Computed values

| compound | symmetry | case | theory | remark | result | experiment |
|---|---|---|---|---|---|---|
| Li11Rh7Pd4Ga22 | C2/m | - | DFT-r2SCAN | - | density 7.54 g/cm³; cohesive energy 3.61 eV/atom; states at Fermi level 0.341 per eV per atom | - |
| CaGeN2 | I-42d | - | DFT-r2SCAN | - | magnetic moment 0.00 μB/atom | - |
| nitratine (nitrate of soda) | R-3c, #167 | - | DFT-r2SCAN | - | volume 12.2 Å³/atom | volume = 12.48 Å³/atom (293 K, diffraction) |
| KLaAsCl | P4/mmm | - | r²SCAN+rVV10 | - | volume 29.5 Å³/atom | - |
| F–Si–CH2–Si(NH)(O)–H dimer under a strain of +2% | - | - | r²SCAN ΔSCF with a full core hole | - | N 1s shift -0.72 eV; Si 2p shift of the right atom 2.04 eV | - |
| orthorhombic AuBa | Cmcm, #63 | - | DFT-PBE | - | volume 34.4 Å³/atom | AuBa (Pnma): volume = 32.83 Å³/atom (diffraction) |
| Ba2ZnF6 | Cmce | - | DFT-HSE06 | - | theoretical band gap 7.42 eV | - |
| MgO: MgO with 2 B and 1 H added, and 2 Mg removed, in charge state +1, structure 1cae0a | - | - | PBEsol | - | energy from the start -1.80 eV | - |
| C-doped Al40Ga8N48 under −1% strain | - | - | HSE (32% exact exchange) with Kumagai-Oba charge correction | - | (+/−) depth 1.53 eV; optical ionisation energy 3.15 eV | - |
| monoclinic CaF5Rh | C2/c, #15 | element: Rh | PBEsol+U+V (U and V by linear response) | - | largest moment of an atom by PBEsol+U+V 0.00 μB | - |
| tetragonal Co2HNi2Si8 | P4mm, #99 | spin polarization neglected | DFT-r2SCAN | - | volume 11.9 Å³/atom | - |
| orthorhombic AlAuLa | Pnma, #62 | - | DFT-r2SCAN | - | formation energy -0.80 eV/atom | - |
| cubic Bi2Pt3Se2(100) | I213, #199 | - | DFT-r2SCAN | - | surface energy 0.59 J/m2 | - |
| trigonal B2F6H2Mg | P-3, #147 | gap: HSE06, wavelength: 589, thickness: 500 | r²SCAN with independent particles and HSE06's gap | - | electronic permittivity by independent particles 1.81 | - |
| orthorhombic MgNi4Y4 | Immm, #71 | - | DFT-r2SCAN | - | density 5.51 g/cm³; energy above competing phases -2 meV/atom; cohesive energy 4.44 eV/atom; states at Fermi level 0.61 per eV per atom | - |
| trigonal CaF6Pb2 | P-3, #147 | - | r²SCAN+rVV10 | - | theoretical least direct gap 5.45 eV | - |
| ε-HfH2 | I4/mmm | (101) surface | DFT-r2SCAN | - | surface energy 1.41 J/m2 | - |
| Ba in 6 nm of Ga23In13N36 | - | - | HSE06 with charge correction, with the valence edge from PBE+U shifted to HSE06 | - | level above the valence edge 1.032 eV | - |
| double perovskite Sr2AlTaO6 | Fm-3m | - | DFT-HSE06 | - | theoretical least direct gap 5.23 eV | - |
| tetragonal IrRhSi2Y | P4/nmm, #129 | - | DFT-r2SCAN | - | density 8.96 g/cm³; energy above competing phases 7 meV/atom; cohesive energy 6.39 eV/atom; states at Fermi level 0.40 per eV per atom | - |
| rhombohedral GeLi2O6Te | R3, #146 | - | DFT-r2SCAN | - | volume 9.4 Å³/atom | - |
| hexagonal AcPtSi | P63/mmc, #194 | - | DFT-r2SCAN | - | formation energy -1.17 eV/atom | - |
| rhombohedral strontium silicofluoride | R-3, #148 | - | DFT-r2SCAN | - | magnetic moment 0.00 μB/atom | - |
| monoclinic Ba5Nb2O10 | C2, #5 | - | r²SCANh | - | magnetic moment 0.00 μB/atom | - |
| tetragonal Ba2HPd(100) | I41/amd, #141 | - | DFT-r2SCAN | - | surface energy 0.39 J/m2 | - |
| trigonal BHfHg | P-3m1, #164 | - | DFT-r2SCAN | - | volume 15.6 Å³/atom | - |
| AlGaP2 on −2%-strained SiGe (cation first) | - | - | HSE06 with PBE spin-orbit shift and PBE potential alignment | positive if it keeps its carrier in the second material | valence band offset 1.46 eV; conduction band offset 0.0306 eV | - |
| tetragonal H4MgN2(110) | I-42d, #122 | - | r²SCAN+rVV10 | - | ionization potential 4.86 eV | - |
| monoclinic Br4Cl2InTl | C2, #5 | - | DFT-HSE06 | - | theoretical least direct gap 2.82 eV | - |
| trigonal Hg2OTi2 | P-3m1, #164 | - | DFT-r2SCAN | - | magnetic moment 0.00 μB/atom | - |
| cubic CPbY3 | Pm-3m, #221 | - | r²SCAN+rVV10 | - | formation energy -0.74 eV/atom | - |
| trigonal AgTe2Y | P3m1, #156 | - | DFT-HSE06 | - | theoretical band gap 1.74 eV | - |